Calculated properties

TiFe2Cd (P4/mmm) by HSE06 (remark: doubtful) -> highest spin moment of any atom 2.857 μ_B
CoGeF4 (C2/c), at 3 gigapascals by LDA -> highest spin moment of any atom 2.720 μ_B
Pb2CuFeO3S (P4/nmm) by HSE06 -> highest spin moment of any atom 4.169 μ_B
MnZrO3 (R3c), under biaxial strain of -0.75% in the (0001) plane by PBEsol -> highest spin moment of any atom 4.263 μ_B, E_strained − E_unstrained 1.278 meV/atom, average of the two in-plane principal stresses (tension taken as positive) -2.057 GPa
MnMoIr6 (P-6m2), spins 120° spiral by PBEsol -> highest spin moment of any atom 2.389 μ_B, energy difference ΔE with respect to the FM-initialised solution 86.21 meV per Mn atom
La6IrO12 (R-3), under biaxial strain of +1% in the (0001) plane by r2SCAN -> highest spin moment of any atom 1.657 μ_B, median of the optical transition energies 6.929 eV, E_strained − E_unstrained 1.988 meV/atom, average of the two in-plane principal stresses (tension taken as positive) 2.164 GPa
Li2MnSnSe4 (I-4), +3% biaxial strain in the (110) plane, other dimensions held by r2SCAN -> highest spin moment of any atom 4.397 μ_B, E_strained − E_unstrained 10.93 meV/atom, average of the two in-plane principal stresses (tension taken as positive) 2.184 GPa
LuNiF5 (C2/c) by r2SCAN -> highest spin moment of any atom 1.778 μ_B
NpOSe (P4/nmm), +2.4% uniaxial strain parallel to [100] by PBEsol -> highest spin moment of any atom 3.190 μ_B, E_strained − E_unstrained 4.382 meV/atom, uniaxial normal stress (compression negative) 3.671 GPa
KMnF3 (I4/mcm) by LDA (remark: not the ground state) -> highest spin moment of any atom 4.426 μ_B, magnetocrystalline anisotropy energy (MAE, easy axis positive) -0.001 meV/atom, E_MCA/V (easy axis positive) -0.016 MJ/m³, orbital magnetic moment μL of the most magnetic species 0.004 μ_B [experiment: KMnF3 (Pnma): ordered moment 4.8 μB (for Mn, give or take 0.2, at 10 K, by neutron diffraction, on a powder)]
Tl2CuNiCl6 (P-3m1) by HSE06 -> highest spin moment of any atom 1.639 μ_B
Rb3ErV2O8 (P-3m1), (11-20)-plane biaxial strain: +2.4%, cell clamped out of plane by HSE06 (remark: not the ground state) -> highest spin moment of any atom 2.958 μ_B
AmOCl (P4/nmm), +2.25% uniaxial strain along [110] by mBEEF -> highest spin moment of any atom 6.143 μ_B
Ce2O2S (P-3m1), under biaxial strain of +3% in the (0001) plane by optB86b-vdW+U -> highest spin moment of any atom 0.979 μ_B
VMoF6 (R-3) by MVS -> highest spin moment of any atom 2.551 μ_B
Ba3V2O6 (I4/mmm) by PBEsol (remark: doubtful: two programs disagree under PBEsol) -> highest spin moment of any atom 1.087 μ_B
CoRu5Sn6 (C2/m), under biaxial strain of +2.4% in the (001) plane by r2SCAN -> highest spin moment of any atom 1.903 μ_B
RbNaRuF6 (P312) by WC -> highest spin moment of any atom 1.526 μ_B
Cs2LiCrH6 (P-3m1) by WC -> highest spin moment of any atom 2.665 μ_B, magnetocrystalline anisotropy energy (MAE, easy axis positive) -0.004 meV/atom, E_MCA/V (easy axis positive) -0.040 MJ/m³, orbital magnetic moment μL of the most magnetic species -0.032 μ_B
K2MoF6 (P-3m1) by TPSS -> highest spin moment of any atom 1.651 μ_B
ZrCrSb (Pnma), +1.6% uniaxial strain along [010] by TM -> highest spin moment of any atom 3.022 μ_B
SrCrO2 (P4/mmm), under biaxial strain of -1% in the (100) plane by vdW-DF2 -> highest spin moment of any atom 3.091 μ_B
RaMnTeO6 (P312), at 6 gigapascals by LAK -> highest spin moment of any atom 2.853 μ_B
Mo2VSe2Te4 (P3m1), under biaxial strain of +2% in the (0001) plane by LDA -> highest spin moment of any atom 0.663 μ_B
Mg6MnO8 (Fm-3m), +1% uniaxial strain along [001] by vdW-DF-C09 -> highest spin moment of any atom 2.734 μ_B
KCuPS4 (I-4) by r2SCAN -> highest spin moment of any atom 0.341 μ_B
Ni2ZrSnO6 (R3), ferromagnetic by LDA+U -> highest spin moment of any atom 1.686 μ_B
vanadium monoselenide (P63/mmc), under biaxial strain of -2% in the (0001) plane by HSE06 (remark: not the ground state) -> highest spin moment of any atom 2.723 μ_B, E_strained − E_unstrained 7.580 meV/atom, average of the two in-plane principal stresses (tension taken as positive) -3.176 GPa
Pt2FeNi2Si2 (C2/m), spins up-up-down by LDA -> highest spin moment of any atom 1.351 μ_B
Ba2WCuO6 (I4/mmm) by r2SCAN -> highest spin moment of any atom 0.692 μ_B
VBr3 (C2/m) by HSE06+D3(BJ) -> highest spin moment of any atom 1.919 μ_B
GdCdAsO (P4/nmm), (001)-plane biaxial strain: -2.4%, cell clamped out of plane by HLE17 -> highest spin moment of any atom 6.585 μ_B